Calculated properties

Formula	Symmetry	Case	Theory	Remark	Result	experiment
Be2PbSe4Zn	Pm, no. 6	-	r2SCAN meta-GGA	-	avg. NN distance at the Be site (4 neighbors) 2.331 angstrom	-
AlPS2Se2	P1	-	r2SCAN meta-GGA	-	transverse wave speed c_T in a polycrystalline solid 2.284 km/s; Debye temperature from elastic constants 258.0 K	-
rock-salt CaO	Fm-3m	-1.2% uniaxial strain along [110]	HSE06 hybrid DFT	-	calculated E_g^dir 5.699 eV; ΔE vs. the undeformed cell 1.243 meV/atom; σ_uniaxial (tensile > 0) -2.416 GPa	unstrained CaO (NaCl structure, Fm-3m): smallest direct gap 6.88 eV (2 K, at X)
Br5ClCs2Sn	I4mm, no. 107	-	PET-OMat-S (machine-learned potential)	-	modulus of rigidity (Hill average) 3.80 GPa; E_VRH 9.83 GPa; elastic stiffness c11 13.05 GPa; elastic stiffness c12 4.33 GPa; elastic stiffness c13 6.13 GPa; elastic stiffness c33 11.98 GPa	-
CaCdO2	P4/nmm	-	RPA@r2SCAN	-	ΔH_f -2.26 eV/atom	-
Ag2AlLiSc4	R-3m, no. 166	-	RPA@r2SCAN	-	ΔH_f -0.20 eV/atom	-
RuSi3Zr2	P63/mmc, no. 194	-	HSE06 hybrid DFT	-	average DOS within approximately ±0.4 eV of the Fermi level 0.444 states/eV per atom; modulus of rigidity (Hill average) 103.7 GPa; E_VRH 263.0 GPa; elastic stiffness c11 303.4 GPa; elastic stiffness c12 119.0 GPa; elastic stiffness c13 122.3 GPa	-
Na3Te4V	R3m, no. 160	under 1.5 GPa	HSE06 hybrid DFT	-	calculated E_g^dir 0.774 eV	-
Ag2BaSe4Tl	I-42m, no. 121	-	PET-OMAD-S (machine-learned potential)	-	average volume per atom 26.8 Å^3/atom	-
Al2Cl2SSe	Pm, no. 6	uniaxial strain ε = -1.2% along [010]	QSGW	-	strong-absorption onset (α = 10 μm⁻¹) 6.870 eV; reflectance at 589 nm 9.436 %; refractive index at 589 nm 1.887; imaginary refractive index (589 nm) 0.000; refractive index at 193 nm 2.394; imaginary refractive index (193 nm) 0.010	-
GeNi2O4	Fd-3m, no. 227	-	DFT-LDA	-	average volume per atom 9.5 Å^3/atom	-
Pd2CuSn	Fm-3m	on the lattice of Ni2CuSn	DFT-LDA	-	average DOS within approximately ±0.2 eV of the Fermi level 0.315 states/eV per atom; ⟨v_F⟩ 10.49 10⁵ m/s	-
Cs2F4Mn	I4/mmm, no. 139	-	DFT (PBEsol)	-	calculated E_g 2.45 eV	-
Se2TaTe2Zr	P-3m1, no. 164	under 1.5 GPa	OFR2	-	average DOS within approximately ±0.2 eV of the Fermi level 0.477 states/eV per atom	-
FeIrNbNi	Pmmm, no. 47	(001)-plane biaxial strain: -4.5%, cell clamped out of plane	DFT (PBEsol)	-	μ_orb of the most magnetic element 0.034 μB; ΔE vs. the undeformed cell 102.1 meV/atom; direction-averaged in-plane stress σ_ip (positive for tension) -29.25 GPa	-
USb2	Pnma	-	HSE06 hybrid DFT	doubtful: it includes the strain energy of another functional's geometry	ΔH_f -0.73 eV/atom	USb2 (P4/nmm): formation enthalpy -175.7 kJ/mol, or -0.6071 eV/atom (298.15 K, National Bureau of Standards evaluation of thermochemical data)
Al2Cu4NiTi	Pmmm, no. 47	under biaxial strain of -1% in the (010) plane	DFT (PBEsol)	-	average volume per atom 12.5 Å^3/atom	-
rutile MoO2	P42/mnm	+0.75% biaxial strain in the (110) plane	HSE06 hybrid DFT	-	calculated E_g 0.00 eV	-
AsGa2In2P3	Pm, no. 6	under biaxial strain of +0.75% in the (001) plane	SevenNet-l3i5 (machine-learned potential)	-	average volume per atom 24.6 Å^3/atom	-
GeSi	P-4m2, no. 115	under biaxial strain of +1% in the (100) plane	Tersoff (force field)	-	ΔE vs. the undeformed cell 2.453 meV/atom; direction-averaged in-plane stress σ_ip (positive for tension) 1.820 GPa	-
GeRu3	P63/mmc, no. 194	-	r2SCAN meta-GGA	-	average DOS within approximately ±0.2 eV of the Fermi level 1.438 states/eV per atom	-
Pb2SSe	R3m, no. 160	-	DFT-LDA	-	average volume per atom 26.7 Å^3/atom	-
Rb2O	R-3m	-	HISS+SOC	doubtful: it relaxed to a cell whose proportions differ from the given one's by over 8%	calculated E_g 1.99 eV	-
Co2FeSi	Fm-3m, no. 225	+1.8% shear, axes [001] and [110]	r2SCAN meta-GGA	-	net magnetic moment μ 1.50 μ_B/atom	unstrained Co2FeSi (full Heusler, Fm-3m): saturation moment per atom 1.48 μB